At the HSEsol level, Hf3 S5 Se3 Ti1 [P3m1, No. 156] shows a calculated largest eigenvalue gap in the neighborhood of the Fermi level of 0.724 eV and a calculated E_LUMO − E_HOMO of 0.724 eV.

According to PET-OMat-S (machine-learned potential), theta-Al₂Cu has a volume of 14.9 Å3/atom. In experiments on it, the volume is 14.96 Å³/atom (diffraction).

According to AM05, a neutral zirconium-on-hafnium antisite defect (site 3 of 3) in Hf3 O8 Zr1 [Pmmm, No. 47] (relative to the pure elements, supercell of 24 atoms) has an E_form of 0.33 eV.

At the rev-vdW-DF2 level, a 2D form of As1 Cl1 Fe2 [P4mm, No. 99] (4 layers thick) shows an average nearest-neighbor distance ⟨d_NN⟩ of 2.425 Å, a height difference Δz between the highest and lowest atoms of 21.56 Å and an average layer-to-layer distance of 6.040 Å.

At the DFT-PBE level, a neutral vacant tungsten site in a sheet of S1 Se1 W1 (cell size N_atoms = 36) shows a height difference Δz between the highest and lowest atoms of 3.292 Å, an average displacement of first-nearest-neighbor atoms away from the defect site of 0.032 Å and a maximum change in position of a host atom of 0.117 Å.

According to DFT-PBE, the (112̄0) surface plane of Pb5 S4 Te1 [R3̄m, No. 166] (8.6 Å thick film) has an electron affinity of 3.36 eV.

At the DFT-r2SCAN level, CdIn2S4 [I-4] shows a formation energy per atom of -0.77 eV/atom.

At the DFT-PBE level, the (001) surface of Ni3Sn2Sb2 [C2/m] (15.6 Å film) shows a surface energy γ of 0.67 J m-2.